Ba2O6SnTi (space group Fm-3m, No. 225) by LDA → computed energy gap 3.13 eV
MgO8Ti4 (space group R-3m, No. 166), (0001) biaxial strain, ε∥ = +1.6%, ε⊥ = 0 by r2SCAN → nearest-neighbor distance averaged over all atoms 2.018 Å, smallest first-neighbour distance of magnesium 2.176 Å, largest Mg–ligand distance in the first coordination shell 2.176 Å
Hf2MoN3 (space group Immm, No. 71) by LDA (VWN) → computed energy gap 0.00 eV
BrGdO (space group P4/nmm, No. 129) by PBE+D3(BJ) → atomic volume 20.0 Å³/atom
Al2MnO4 spinel (space group Fd-3m, No. 227) by SevenNet-0 (machine-learned potential) → atomic volume 10.2 Å³/atom
TaMo3S5Se3 (space group Pm) by optB88-vdW → electronic density of states near the Fermi level (within about 0.4 eV) 0.227 states/eV per atom
BaHf2O6Sr (space group P4/mmm, No. 123), sheared by +3.6% between the [110] and [001] axes by r2SCAN → nearest-neighbor distance averaged over all atoms 2.224 Å, smallest first-neighbour distance of hafnium 2.040 Å, largest Hf–ligand distance in the first coordination shell 2.095 Å
chlorargyrite (AgCl), [001] axis strained uniaxially by -1.6% by GFN1-xTB (tight binding) → atomic volume 21.6 Å³/atom [experiment: unstrained AgCl (Fm-3m): volume 21.33 Å³/atom (diffraction)]
AlB3N4 (space group Imm2, No. 44) by optB88-vdW → computed energy gap 2.61 eV
Au3Cu5O4 (space group C2, No. 5) by PBEsol → harmonic average of the effective mass of holes over crystal directions 0.296 m₀
high-temperature Ge3Ru2 by HSE06@PBE → computed min. direct gap 0.815 eV [experiment: band gap 0.34 eV (tetragonal (high-temperature), high-temperature phase, from resistivity, resistivity vs temperature)]
body-centered cubic Ni by r2SCAN → electronic density of states near the Fermi level (within about 0.2 eV) 1.409 states/eV per atom, average band velocity magnitude at EF 3.095 10⁵ m/s, spin polarization P close to the Fermi level -79.23 %, highest spin magnetic moment among all atomic sites 0.689 μ_B [experiment: Ni (fcc, Fm-3m): ordered moment 0.6 μB (for Ni, 0 K, neutron diffraction)]